Debye temperature, by material and method

### LaIrSi3 (I4mm)
| source | value | notes |
|---|---|---|
| PET-OMAD-S (machine-learned potential) | 336.2 K | calculated |
| r²SCAN | 389 K | calculated |
| PBEsol | 385.2 K | calculated |
| expt. | 385 K | calorimetric |

### A15 V3Ir (Pm-3n)
| source | value | notes |
|---|---|---|
| r²SCAN | 493 K | calculated |
| PBE0 | 542 K | calculated |
| PBE | 474 K | calculated |
| expt. | 445 K | calorimetric, specific heat |
| expt. | 460 K | A15 |

### chalcopyrite CuGaSe2 (I-42d)
| source | value | notes |
|---|---|---|
| LDA | 287 K | calculated |
| r²SCAN | 287.8 K | calculated |
| PBE | 270 K | calculated |
| expt. | 280 K | chalcopyrite |
| expt. | 275 K | chalcopyrite |
| expt. | 262 K | chalcopyrite, low-temperature limit, T to 0 K |

### SrPtGe3 (I4mm)
| source | value | notes |
|---|---|---|
| r²SCAN | 266 K | calculated |
| expt. | 271 K | polycrystal, calorimetric, low-temperature heat capacity |